First-principles data

* monoclinic Ba4PoI4 (C2/m, #12): PET-MAD-S 1.6 (machine-learned potential) formation enthalpy -1.9 eV atom⁻¹
* orthorhombic intermetallic Ni5Al (Pmmn, #59): PBEsol formation enthalpy -0.3 eV atom⁻¹
* ilmenite NiTiO3 (R-3): r2SCAN (remark: not the ground state) formation enthalpy -2.5 eV atom⁻¹ [lab value: formation enthalpy = -1202 kJ/mol (298 K, Kubaschewski's thermochemical tables)]
* orthorhombic calcium copper gallium germanide CaCu2GaGe (Imm2, #44): MACE-MPA-0 (machine-learned potential) formation enthalpy -0.3 eV atom⁻¹
* orthorhombic intermetallic TaTiW4Re8 (Amm2, #38): r2SCAN formation enthalpy 0.0 eV atom⁻¹
* monoclinic SiO2 (silicon(IV) oxide) (C2/m, #12): r2SCAN+D3(BJ) formation enthalpy -3.0 eV atom⁻¹ [lab value: SiO2 (α-quartz, P3121): formation enthalpy = -217 kcal/mol (298 K)]
* orthorhombic ordered Zr0.6Ti0.4N (Immm, #71): r2SCAN+D3(BJ)+SOC formation enthalpy -2.0 eV atom⁻¹
* SrTeO4 (C2/c): N12 formation enthalpy -1.7 eV atom⁻¹
* tetragonal titanium molybdenum nitride Ti4MoN4 (I4/m, #87): PBEsol formation enthalpy -1.6 eV atom⁻¹
* orthorhombic ordered Ba0.5Ca0.5Pb2 (Pnma, #62): PET-MAD-S 1.6 (machine-learned potential) formation enthalpy -0.5 eV atom⁻¹
* K2H2SeS (P1): WC (remark: doubtful: it includes the strain energy of another functional's geometry) formation enthalpy -0.7 eV atom⁻¹
* hexagonal ordered Zr0.5Ti0.5B2 (P6/mmm, #191): r2SCAN formation enthalpy -1.1 eV atom⁻¹
* Nb2WCrC2 (P4mm): LDA (remark: doubtful: it includes the strain energy of another functional's geometry) formation enthalpy -0.4 eV atom⁻¹
* monoclinic Ga2BP3 (Cm, #8): LDA (remark: doubtful: it includes the strain energy of another functional's geometry) formation enthalpy -0.3 eV atom⁻¹
* tetragonal intermetallic NbVMn2 (P4/mmm, #123): r2SCAN formation enthalpy 0.0 eV atom⁻¹
* rhombohedral yttrium scandium aluminum nitride YSc4Al3N8 (R3m, #160): PBEsol formation enthalpy -1.7 eV atom⁻¹
* hexagonal vanadium molybdenum chromium nitride VMo2CrN4 (P-6m2, #187): PBEsol formation enthalpy -0.8 eV atom⁻¹
* cubic intermetallic RuPdGa2 (Fm-3m, #225): LDA (remark: doubtful: it includes the strain energy of another functional's geometry) formation enthalpy -0.5 eV atom⁻¹
* tetragonal ordered Hf0.6Zr0.4C (I4/mmm, #139): HSE06 (remark: doubtful: it includes the strain energy of another functional's geometry) formation enthalpy -1.0 eV atom⁻¹
* hexagonal magnesium nickel arsenide MgNi6As4 (P-6m2, #187): LDA (remark: doubtful: it includes the strain energy of another functional's geometry) formation enthalpy -0.3 eV atom⁻¹
* Ti3Ir2Ge3 (P-62m): LDA (remark: doubtful: it includes the strain energy of another functional's geometry) formation enthalpy -0.7 eV atom⁻¹
* monoclinic magnesium vanadium bromide Mg2VBr6 (C2/m, #12): PET-OMat-S+D3(BJ) (machine-learned potential) formation enthalpy -1.5 eV atom⁻¹
* rhombohedral lithium calcium antimonide Li4CaSb2 (R-3m, #166): PBEsol+D3(BJ) (remark: doubtful: it includes the strain energy of another functional's geometry) formation enthalpy -0.8 eV atom⁻¹
* BaCa5As6 (Amm2): SCAN+rVV10 (remark: doubtful: it includes the strain energy of another functional's geometry) formation enthalpy -1.2 eV atom⁻¹
* monoclinic Zr6B2CS3 (C2/m, #12): r2SCAN formation enthalpy -1.4 eV atom⁻¹
* TlCNS (Pbcm): TM (remark: doubtful: it includes the strain energy of another functional's geometry) formation enthalpy 0.0 eV atom⁻¹ [lab value: formation enthalpy = 6.8 kcal/mol (single crystal, 298 K)]
* tetragonal Cd2OS (I-42d, #122): MACE-MPA-0 (machine-learned potential) formation enthalpy -0.9 eV atom⁻¹
* tetragonal nickel silver silicide Ni2AgSi (P4/mmm, #123): SevenNet-l3i5 (machine-learned potential) formation enthalpy -0.3 eV atom⁻¹
* Mg3La3Pt2Pd (P-62m): PET-MAD-S 1.6 (machine-learned potential) formation enthalpy -0.9 eV atom⁻¹
* Ti2PtAgAl2 (P-6m2): optB88-vdW (remark: doubtful: it includes the strain energy of another functional's geometry) formation enthalpy -0.5 eV atom⁻¹
* tetragonal yttrium platinum telluride Y5PtTe4 (I4/mmm, #139): PBEsol formation enthalpy -1.3 eV atom⁻¹
* monoclinic PbGe2F6 (C2/m, #12): LDA (remark: doubtful: it includes the strain energy of another functional's geometry) formation enthalpy -2.3 eV atom⁻¹